monoclinic hafnium zirconium oxide Hf3ZrO8 [P2/m] was studied in MACE-MPA-0 (machine-learned potential), where its lowest ω_opt(Γ) (< 0 if imaginary) equals 79.15 cm-1. Within PBEsol, tetragonal tantalum niobium oxide TaNbO5 [I4mm] is found to have a calculated direct band gap of 1.198 eV. trigonal Bi4Sb2Te5Se [P3m1] was studied in PBE+D3(BJ), where its formation enthalpy equals -0.20 eV/atom. orthorhombic MnFe2 intermetallic [Fmmm] (under biaxial strain of -1.5% in the (001) plane) was studied in MEAM (force field), where its volume equals 11.7 Å³ per atom. GePb2C2Sn [P3m1] was studied in rev-vdW-DF2, where its formation enthalpy equals 1.04 eV/atom. Within LDA, WVSi2 [Pmc21] is found to have a calculated E_g of 0.00 eV. Within r2SCAN, PbSn4S2Te3 [I4mm] (remark: doubtful: the gap is so narrow that the bands may be inverted) is found to have an electron effective mass m* of 0.23 m_e. Within PBEsol, C49 titanium disilicide is found to have a volume of 13.9 Å³ per atom. As measured, TiSi2 (Fddd) has a volume of 14.14 Å³/atom (diffraction). Cr2OSeBr2 [Pmm2] was studied in optB88-vdW, where its magnetization M equals 1.00 μ_B/atom. Within vdW-DF-C09, L21 LuAu2In (remark: doubtful: it includes the strain energy of another functional's geometry) is found to have a formation enthalpy of -0.68 eV/atom. A freestanding sheet of CuTe (cupric telluride) (strained +1% along both in-plane axes) was studied in PBE, where its DOS near E_F (about ±0.2 eV) equals 0.333 states/eV per atom. Mg3ZnO4 [P4/mmm] was studied in r2SCAN, where its calculated direct band gap equals 4.273 eV.